Within PBE0-1/3, Cd3ZnTe4 (space group Amm2) (+3% uniaxial strain along [100], other dimensions held) is found to have a theoretical smallest direct gap of 2.626 eV, an energy relative to the unstrained cell of 6.213 meV/atom and a uniaxial stress, positive in tension of 1.950 GPa.

When Cl6 Cs2 Zr1 (Fm-3m) is measured, the optical gap is 4.77 eV (nanostructure, UV-visible absorption onset). Cl6 Cs2 Zr1 (space group P-3m1) was studied in hybrid DFT (HSE06), where its theoretical smallest direct gap equals 5.081 eV.

Al2 S2 Te1 (space group I4_1md) (constrained to the Ga2S2Te lattice) was studied in TASK, where its theoretical smallest direct gap equals 3.992 eV.

Al1 Ga3 P2 Sb2 (space group C2) was studied in hybrid DFT (HSE06), where its theoretical smallest direct gap equals 1.758 eV.

Al4AsP3 (space group P3m1) was studied in WC, where its theoretical smallest direct gap equals 1.934 eV.

Br1 N1 Ti1 (space group R-3m) (constrained to the ZrNBr lattice) was studied in DFT (LDA), where its theoretical smallest direct gap equals 1.217 eV.

Experiment gives unstrained Ca2 O7 V2 (P-1) a band gap of 2.67 eV (powder, UV-visible absorption edge). Ca2 O7 V2 (space group P-1) ((001) plane strained biaxially by -1%) was studied in HSEsol, where its theoretical smallest direct gap equals 4.602 eV.

Within DD-r2SCANH, Al1 Ga1 N2 (space group R3m) (external pressure of 4 GPa) is found to have a theoretical smallest direct gap of 4.792 eV.

KAuF6 (space group R-3) (on the lattice of RbAuF6) was studied in hybrid DFT (HSE06), where its theoretical smallest direct gap equals 4.478 eV.

Within MN12-SX, Cs2KOI (space group P4/mmm) (remark: doubtful: the run may have ended in a false, metastable or unconverged electronic or spin state) is found to have a theoretical smallest direct gap of 0.914 eV.

Cl2 Cs1 K1 (space group R-3m) (constrained to the CsAgCl2 lattice) was studied in hybrid DFT (HSE06), where its theoretical smallest direct gap equals 4.185 eV.

Mg4 Pb1 Se5 (space group Imm2) (constrained to the PbCd4Se5 lattice) was studied in PBEsol+D3(BJ), where its theoretical smallest direct gap equals 1.921 eV.

AlB2N3 (space group Imm2) (+2% biaxial strain in the (010) plane) was studied in DD-RSH-CAM, where its theoretical smallest direct gap equals 5.763 eV.

O8 Si3 Ti1 (space group P-4) was studied in DFT (PBEsol), where its theoretical smallest direct gap equals 4.523 eV.

In the lab, SrTe (Fm-3m) shows a smallest direct gap of 3.6 eV (optical spectroscopy). rock salt SrTe (space group Fm-3m) was studied in GW (G₀W₀@r2SCAN), where its theoretical smallest direct gap equals 3.952 eV.

Cd2 Hg2 S1 Se3 (space group P3m1) was studied in r2SCAN+D3(BJ) (remark: doubtful: the gap is so narrow that the bands may be crossed or inverted), where its theoretical smallest direct gap equals 0.108 eV.